DFT results

rigid-ion Morse (force field) gives TiSi3O8 (space group P2/m) a compression modulus of 287 GPa.
DFT-PBEsol predicts that Cr3CN2 (space group Immm) has a formation energy per atom of -0.32 eV/atom.
Experimentally, Ga0.5In0.5Sb (alloy, F-43m) has a band gap of 0.34 eV. PBEsol+D3 predicts that InGaSb2 (space group F-43m) has a calculated band-gap energy of 0.00 eV.
PBE+SOC gives L10 PdZn (space group P4/mmm) (-0.8% uniaxial strain along [001]) a near-Fermi-level density of states (DOS, window half-width ≈ 0.2 eV) of 0.212 states/eV per atom and a mean Fermi velocity ⟨vF⟩ of 11.31 10⁵ m/s.
DFT-PBEsol predicts that Hf2Au (space group I4/mmm) (using the Hf2Cu cell parameters) has a near-Fermi-level density of states (DOS, window half-width ≈ 0.2 eV) of 0.339 states/eV per atom and a mean Fermi velocity ⟨vF⟩ of 5.341 10⁵ m/s.
DFT (LDA) predicts that a two-dimensional structure of RuNiCl6 (+1% equibiaxial in-plane strain) has an electron affinity of 5.86 eV.
SevenNet-l3i5 (machine-learned potential) predicts that BaPbSn2O6 (space group P4/mmm) has an elastic constant C44 of 80.20 GPa.
Measurements on GaSb (F-43m) find a bulk modulus of 56.4 GPa (at 298 K, from ultrasonic wave velocities). DFT-PBEsol gives zinc-blende GaSb a compression modulus of 52 GPa.
PET-OMat-S (machine-learned potential) predicts that La2PbSnS6 (space group P21/c) (-2.4% uniaxial strain along [100]) has an E_strain of 2.151 meV/atom and a uniaxial tensile stress (negative in compression) of -1.125 GPa.
PET-OMat-S (machine-learned potential) gives InGaPSb (space group P3m1) (+2.4% biaxial strain in the (0001) plane, other dimensions held) a lowest optical-branch frequency at the BZ center (negative for an imaginary mode) of 46.55 cm-1.
r2SCAN+D3(BJ) gives SnPt2Se6 (space group P-3m1) (+1% biaxial strain parallel to (0001)) a near-Fermi-level density of states (DOS, window half-width ≈ 0.2 eV) of 0.102 states/eV per atom, an E_strain of 2.248 meV/atom and a mean biaxial stress (tension positive) of 1.561 GPa.
Stillinger-Weber (force field) predicts that Cd2Zn3Se3Te2 (space group R3m) (remark: without LO-TO splitting) has an ω_max(Γ) of 312 cm-1.
GLLB-SC predicts that ilmenite-type NaNbO3 (space group R-3) (remark: doubtful) has an orientationally averaged effective hole mass (harmonic average) of 3.426 m0.
DFT-PBEsol gives HfSiC2 (space group R3m) a formation energy per atom of -0.03 eV/atom.
PET-MAD-S 1.6 (machine-learned potential) predicts that HfTiO4 (space group Pmmn) (10 GPa) has a cell volume per atom of 10.0 Å³/atom.
PET-OMat-S (machine-learned potential) gives Si2GeSn (space group P-4m2) (-1.2% biaxial strain in the (001) plane) an E_strain of 2.389 meV/atom and a mean biaxial stress (tension positive) of -1.301 GPa.